First-principles data

compound & space group & case & method & remark & result & experiment \\
\hline
orthorhombic ZrTi$_5$O$_8$ & Cmmm & - & DFT (r2SCAN) & - & mean atomic volume 10.4 Å^3/atom & - \\
Na2TeO4 & Cmcm & - & DFT-PBEsol & doubtful & directionally averaged hole effective mass (harmonic mean) 3.163 m0 & - \\
YIr2Ge2 & P4/nmm & - & PET-OMat-S (machine-learned potential) & - & lowest ω$_{opt}$(Γ) (< 0 if imaginary) 47.38 cm⁻¹ & - \\
triclinic NiPtAl$_{12}$ & P-1 & - & PET-OMat-S (machine-learned potential) & - & E$_{form}$ -0.21 eV atom⁻¹ & - \\
monoclinic SnBiS & C2/m & at a pressure of 1.5 GPa & r2SCAN+rVV10 & - & maximum first-shell bond length around tin 2.428 angstrom; relative volume change -4.350 % & - \\
cubic Ru$_7$Co & Fm-3m & - & TASK & - & D(E) averaged from about 0.2 eV below to about 0.2 eV above E$_F$ 0.988 states/eV per atom & - \\
rhombohedral Ca$_4$CoSe$_5$ & R-3m & - & DFT (r2SCAN) & - & E$_{form}$ -1.84 eV atom⁻¹ & - \\
tetragonal TiTe$_3$ (titanium tritelluride) & P4/mmm & biaxially strained by +2% in the (110) plane & SCAN+rVV10 & - & net spin moment 0.49 μ_B/atom & - \\
UCuSb2 & P4/nmm & - & BEEF-vdW & - & D(E) averaged from about 0.2 eV below to about 0.2 eV above E$_F$ 1.398 states/eV per atom; DOS spin polarization near E$_F$ 84.03 %; largest local magnetic moment (spin contribution) 2.480 μB & - \\
VFePdNi & P2/m & on the lattice of MnFePdNi & TM & doubtful & D(E) averaged from about 0.2 eV below to about 0.2 eV above E$_F$ 0.936 states/eV per atom; average v$_F$ 2.770 10⁵ m/s; DOS spin polarization near E$_F$ -11.19 %; largest local magnetic moment (spin contribution) 2.698 μB & - \\
ilmenite-type zinc metagermanate & R-3 & +4.5% [1-100]/[0001] shear strain & PET-OMAD-S+D3(BJ) (machine-learned potential) & - & strain energy E$_s$ 1.979 meV/atom; shear stress τ 1.504 GPa & - \\
NiAs-type palladium monotelluride & - & - & MACE-MPA-0 (machine-learned potential) & - & elastic stiffness c44 14.85 GPa; isotropic Poisson ratio (VRH) 0.415; aggregate compressional wave velocity V$_P$ 3.543 km s⁻¹; polycrystalline transverse sound velocity 1.349 km s⁻¹; Θ$_D$ (elastic) 161.6 K & Debye temperature = 213 K (NiAs-type hexagonal, single crystal, calorimetric, low-temperature specific heat) \\
monoclinic Cu$_2$CaSiS$_3$Se & Cm & - & DFT (r2SCAN) & - & average Ca-site bond length (4 nearest neighbors) 2.794 angstrom & - \\
monoclinic BaScAuSe$_3$ & P2$_1$/m & - & MS1 & doubtful: it includes the strain energy of another functional's geometry & E$_{form}$ -1.50 eV atom⁻¹ & - \\
cubic K$_3$SbO$_4$ & P-43n & biaxially strained by -4.5% in the (001) plane & DFT (r2SCAN) & doubtful & directionally averaged hole effective mass (harmonic mean) 4.358 m0 & - \\
Cs3SO4Br & P-43m & - & PBEsol+D3 & - & m$_e$* 0.46 m0 & - \\